Si2(CN2)N2 (space group Aea2)
functional: r²SCAN
highest vibration at Γ, without the longitudinal shift: 2334 cm⁻¹
strongest Raman line between 700 and 1400 cm⁻¹: 893 cm⁻¹
scattering efficiency of the strongest Raman line between 700 and 1400 cm⁻¹: 1.39 10⁻⁹ per cm and steradian
share of the strongest Raman line between 700 and 1400 cm⁻¹ in the spectrum's area: 0.00 %
scattering efficiency of all the Raman lines between 700 and 1400 cm⁻¹, longitudinal ones aside: 4.8 10⁻⁹ per cm and steradian

ThTi2O6 (space group C2/c, #15)
functional: r²SCAN
highest vibration at Γ, without the longitudinal shift: 734 cm⁻¹
strength per volume of all the infrared lines between 770 and 1250 cm⁻¹: 0.00 km/mol per Å³
expt.: ThTi2O6 (brannerite (monoclinic), C2/m): highest zone-centre phonon 765 cm⁻¹ (ceramic, Raman spectroscopy)

CuMnVO4 (space group Cmcm, #63)
functional: r²SCAN+U
highest vibration at Γ, without the longitudinal shift: 832 cm⁻¹
share of the strongest infrared line in the strength of all: 28 %
strength of the strongest infrared line: 1398 km/mol per formula unit
strength per volume of all the infrared lines: 60.56 km/mol per Å³

Ni2GeO4 (space group Fd-3m, #227)
functional: r²SCAN+U
highest vibration at Γ, without the longitudinal shift: 755 cm⁻¹
share of the strongest infrared line in the strength of all: 50 %
strength of the strongest infrared line: 1980 km/mol per formula unit
strength per volume of all the infrared lines: 57.16 km/mol per Å³
frequency of the strongest infrared line: 656 cm⁻¹

Sc2TiN3 (space group P-3m1, #164)
functional: r²SCAN
highest vibration at Γ, without the longitudinal shift: 618 cm⁻¹

BaAu3Zn2 (space group Cmcm, #63)
functional: r²SCAN
highest vibration at Γ, without the longitudinal shift: 204 cm⁻¹
lowest optical vibration: 46 cm⁻¹
frequency of Ba in step with its own copies: 76.4 cm⁻¹

beta-NbON
functional: r²SCAN+rVV10
highest vibration at Γ, without the longitudinal shift: 815 cm⁻¹
strongest Raman line between 120 and 400 cm⁻¹: 190 cm⁻¹
scattering efficiency of the strongest Raman line between 120 and 400 cm⁻¹: 1490.2 10⁻⁹ per cm and steradian
share of the strongest Raman line between 120 and 400 cm⁻¹ in the spectrum's area: 16 %
scattering efficiency of all the Raman lines between 120 and 400 cm⁻¹, longitudinal ones aside: 4969.8 10⁻⁹ per cm and steradian

MgScAlO4 (space group P21/m, #11)
functional: r²SCAN+rVV10
highest vibration at Γ, without the longitudinal shift: 814 cm⁻¹
scattering efficiency of the strongest Raman line between 700 and 1400 cm⁻¹: 7.0 10⁻⁹ per cm and steradian
share of the strongest Raman line between 700 and 1400 cm⁻¹ in the spectrum's area: 7 %
scattering efficiency of all the Raman lines between 700 and 1400 cm⁻¹, longitudinal ones aside: 14.4 10⁻⁹ per cm and steradian
expt.: MgScAlO4 (alloy, R-3m): highest zone-centre phonon 840 cm⁻¹ (polarised Raman scattering)

AgMgVO4 (space group Pnma, #62)
functional: r²SCAN
highest vibration at Γ, without the longitudinal shift: 909 cm⁻¹
strongest Raman line between 120 and 400 cm⁻¹: 356 cm⁻¹
scattering efficiency of the strongest Raman line between 120 and 400 cm⁻¹: 152.1 10⁻⁹ per cm and steradian
share of the strongest Raman line between 120 and 400 cm⁻¹ in the spectrum's area: 6 %
scattering efficiency of all the Raman lines between 120 and 400 cm⁻¹, longitudinal ones aside: 591.2 10⁻⁹ per cm and steradian

Sc2WC2 (space group C2/c)
functional: r²SCAN
highest vibration at Γ, without the longitudinal shift: 740 cm⁻¹
lowest optical vibration: 145 cm⁻¹
root-mean-square frequency of the vibrations: 411 cm⁻¹

Cu7V6O19 (space group P-1, #2)
functional: r²SCAN+U
highest vibration at Γ, without the longitudinal shift: 890 cm⁻¹
share of the strongest infrared line in the strength of all: 16 %
strength of the strongest infrared line: 4806 km/mol per formula unit
strength per volume of all the infrared lines: 89.10 km/mol per Å³
frequency of the strongest infrared line: 703 cm⁻¹

ZrBe13 (space group Fm-3c, #226)
functional: r²SCAN
highest vibration at Γ, without the longitudinal shift: 756 cm⁻¹
lowest optical vibration: 172 cm⁻¹
root-mean-square frequency of the vibrations: 535 cm⁻¹

Lu2MgS4 (space group Fd-3m, #227)
functional: r²SCAN
highest vibration at Γ, without the longitudinal shift: 346 cm⁻¹
share of the strongest infrared line in the strength of all: 59 %
strength of the strongest infrared line: 1816 km/mol per formula unit
strength per volume of all the infrared lines: 18.91 km/mol per Å³
frequency of the strongest infrared line: 190 cm⁻¹

Sc2Si2O7 (space group P-1)
functional: r²SCAN
highest vibration at Γ, without the longitudinal shift: 1080 cm⁻¹
scattering efficiency of the strongest Raman line between 120 and 400 cm⁻¹: 19.9 10⁻⁹ per cm and steradian
share of the strongest Raman line between 120 and 400 cm⁻¹ in the spectrum's area: 6 %
scattering efficiency of all the Raman lines between 120 and 400 cm⁻¹, longitudinal ones aside: 183.2 10⁻⁹ per cm and steradian

Li2SrZn2Si2 (space group R-3m, #166)
functional: r²SCAN
highest vibration at Γ, without the longitudinal shift: 360 cm⁻¹
lowest optical vibration: 81 cm⁻¹
frequency of Sr in step with its own copies: 102.7 cm⁻¹

ScBe13 (space group Fm-3c, #226)
functional: r²SCAN
highest vibration at Γ, without the longitudinal shift: 741 cm⁻¹
lowest optical vibration: 204 cm⁻¹
root-mean-square frequency of the vibrations: 524 cm⁻¹

BaPd5 (space group P6/mmm, #191)
functional: r²SCAN
highest vibration at Γ, without the longitudinal shift: 222 cm⁻¹
lowest optical vibration: 58 cm⁻¹
frequency of Ba in step with its own copies: 87.4 cm⁻¹

BaAg3In3 (space group Pmmn, #59)
functional: r²SCAN+rVV10
highest vibration at Γ, without the longitudinal shift: 155 cm⁻¹
lowest optical vibration: 32 cm⁻¹
frequency of Ba in step with its own copies: 84.8 cm⁻¹

Ag2ZnBr2Cl2 (space group C2, #5)
functional: r²SCAN+rVV10
highest vibration at Γ, without the longitudinal shift: 278 cm⁻¹
strongest Raman line between 120 and 400 cm⁻¹: 170 cm⁻¹
scattering efficiency of the strongest Raman line between 120 and 400 cm⁻¹: 99.5 10⁻⁹ per cm and steradian
share of the strongest Raman line between 120 and 400 cm⁻¹ in the spectrum's area: 21 %
scattering efficiency of all the Raman lines between 120 and 400 cm⁻¹, longitudinal ones aside: 281.5 10⁻⁹ per cm and steradian

MgTi2N3 (space group Immm, #71)
functional: r²SCAN
highest vibration at Γ, without the longitudinal shift: 618 cm⁻¹

CaGeO3 (space group Pbca, #61)
functional: r²SCAN
highest vibration at Γ, without the longitudinal shift: 900 cm⁻¹
share of the strongest infrared line between 770 and 1250 cm⁻¹ in the strength of all: 16 %
strength of the strongest infrared line between 770 and 1250 cm⁻¹: 491 km/mol per formula unit
strength per volume of all the infrared lines between 770 and 1250 cm⁻¹: 11.28 km/mol per Å³
strongest infrared line between 770 and 1250 cm⁻¹: 775 cm⁻¹

SmScO3 (space group Pnma, #62)
functional: r²SCAN
highest vibration at Γ, without the longitudinal shift: 667 cm⁻¹
scattering efficiency of the strongest Raman line between 120 and 400 cm⁻¹: 37.6 10⁻⁹ per cm and steradian
share of the strongest Raman line between 120 and 400 cm⁻¹ in the spectrum's area: 9 %
scattering efficiency of all the Raman lines between 120 and 400 cm⁻¹, longitudinal ones aside: 186.2 10⁻⁹ per cm and steradian
expt.: highest zone-centre phonon 665 cm⁻¹ (295 K, polarized Raman)

Cu5V2O10 (space group P-1, #2)
functional: r²SCAN+U
highest vibration at Γ, without the longitudinal shift: 869 cm⁻¹
share of the strongest infrared line in the strength of all: 22 %
strength of the strongest infrared line: 3078 km/mol per formula unit
strength per volume of all the infrared lines: 69.55 km/mol per Å³
frequency of the strongest infrared line: 703 cm⁻¹

Mn2Cr3O12 (space group P21/c, #14)
functional: r²SCAN
highest vibration at Γ, without the longitudinal shift: 996 cm⁻¹
share of the strongest infrared line in the strength of all: 25 %
strength of the strongest infrared line: 5407 km/mol per formula unit
strength per volume of all the infrared lines: 94.64 km/mol per Å³
frequency of the strongest infrared line: 813 cm⁻¹